DFT results

Within PBEsol, D022 VAl₃ is found to have a V/N of 14.4 Å³ per atom. ZrTiN2 in P-6m2 was studied in LDA, where its V/N equals 10.4 Å³ per atom. AlZrC₂ in R3̄m, rhombohedral was studied in PBEsol, where its V/N equals 11.3 Å³ per atom. Os in P63/mmc was studied in r2SCAN+rVV10, where its V/N equals 14.0 Å³ per atom. Experiment gives Os (P63/mmc) a volume of 13.98 Å³/atom (diffraction). merenskyite (PdTe₂) (at 1 GPa) was studied in SevenNet-0 (machine-learned potential), where its V/N equals 25.1 Å³ per atom. As measured, PdTe2 (P-3m1) at ambient pressure has a volume of 23.90 Å³/atom (113 K, diffraction). Within PBE, ScInN2 in P3m1 is found to have a V/N of 15.2 Å³ per atom. Within r2SCAN, IrCu in Pmmn, orthorhombic is found to have a V/N of 13.2 Å³ per atom. alpha-Ta (+3% biaxial strain in the (001) plane) was studied in PBEsol, where its V/N equals 18.1 Å³ per atom. Experiment gives unstrained Ta (Im-3m) a volume of 18.01 Å³/atom (diffraction). Within PBE, CdZnTe₂ in P3m1, trigonal is found to have a V/N of 32.8 Å³ per atom. Within PBEsol, rock-salt LaS in Fm-3m (-0.8% biaxial strain in the (001) plane) is found to have a V/N of 24.1 Å³ per atom. In experiments on unstrained LaS (Fm-3m), the volume is 25.08 Å³/atom (diffraction). Within r2SCAN, cubic LaH₂ (at 10 GPa) is found to have a V/N of 13.4 Å³ per atom. Experimentally, LaH2 (Fm-3m) at ambient pressure has a volume of 15.17 Å³/atom (diffraction). Within LDA, B₂NP in P3m1, trigonal is found to have a V/N of 8.5 Å³ per atom. BaAuSb in P6₃/mmc, hexagonal was studied in PBEsol, where its V/N equals 30.0 Å³ per atom. As measured, it has a volume of 30.26 Å³/atom (293 K, diffraction). Within r2SCAN, A15 V3Pt in Pm-3n is found to have a V/N of 13.7 Å³ per atom. When it is measured, the volume is 13.89 Å³/atom (diffraction). Within r2SCAN, D022 NbGa₃ is found to have a V/N of 15.7 Å³ per atom. Experimentally, NbGa3 (I4/mmm) has a volume of 15.65 Å³/atom (293 K, diffraction). Hf2TiC3 in P-3m1 was studied in PBEsol, where its V/N equals 11.5 Å³ per atom.